Fe$_{3}$GaC [Pm-3m]
functional: r2SCAN
density of states within about 0.2 eV of the Fermi energy: 0.866 states/eV per atom
spin polarization near the Fermi level: -58.11 %
maximum local spin moment: 2.174 μB

CaCdSn [P-62m]
functional: PBEsol
density of states within about 0.2 eV of the Fermi energy: 0.140 states/eV per atom

β-Ti$_{3}$Au [Pm-3n], +1.6% biaxial strain in the (001) plane, other dimensions held
functional: r2SCAN
density of states within about 0.2 eV of the Fermi energy: 0.942 states/eV per atom
strain energy: 7.729 meV atom⁻¹
⟨σ$_{∥}$⟩ (tension positive): 5.215 GPa

ReMoS2Te2 [P3m1], +2% biaxial strain in the (0001) plane, other dimensions held
functional: PBE+D3(BJ)
density of states within about 0.2 eV of the Fermi energy: 0.501 states/eV per atom
strain energy: 7.948 meV atom⁻¹
⟨σ$_{∥}$⟩ (tension positive): 3.270 GPa

Ir4SiPd [P-6m2]
functional: PBEsol
density of states within about 0.2 eV of the Fermi energy: 0.861 states/eV per atom

TaNbCN [P4/mmm], +1.2% biaxial strain in the (100) plane
functional: LAK
density of states within about 0.2 eV of the Fermi energy: 0.382 states/eV per atom
average Fermi velocity: 8.731 10⁵ m/s

NbW [Cmmm]
functional: RPBE
density of states within about 0.2 eV of the Fermi energy: 0.655 states/eV per atom

LiSnBi [F-43m]
functional: optB88-vdW
density of states within about 0.2 eV of the Fermi energy: 0.347 states/eV per atom
average Fermi velocity: 5.628 10⁵ m/s

Ru$_{2}$Ni$_{2}$GeSi$_{3}$ [Pm]
functional: PBE
density of states within about 0.2 eV of the Fermi energy: 0.348 states/eV per atom

WReSe$_{2}$Te$_{2}$ [P3m1]
functional: LDA (VWN)
density of states within about 0.2 eV of the Fermi energy: 0.593 states/eV per atom

Heusler VMn$_{2}$Al [Fm-3m]
functional: PBE
remark: doubtful
density of states within about 0.2 eV of the Fermi energy: 0.702 states/eV per atom
average Fermi velocity: 2.232 10⁵ m/s
spin polarization near the Fermi level: -93.47 %
maximum local spin moment: 1.327 μB
measured: ordered moment 1.5 μB (for Mn, give or take 0.3, by neutron diffraction)

Ba$_{2}$TiNbO$_{6}$ [P4/mmm]
functional: r2SCAN
density of states within about 0.2 eV of the Fermi energy: 0.208 states/eV per atom